DFT results

compound & symmetry & theory & volume [Å³/atom] & experiment \\
\hline
TaReNiB2 & Imm2 & GGA-PBEsol & 10.3 & - \\
Tb₁₂P₃Se₁₀ & No. 166 & r²SCAN & 24.9 & - \\
CsFeO₂ & No. 122 & r2SCAN+U & 18.5 & - \\
O3-NaRhO₂ & - & r²SCAN & 10.7 & volume = 10.75 Å³/atom (diffraction) \\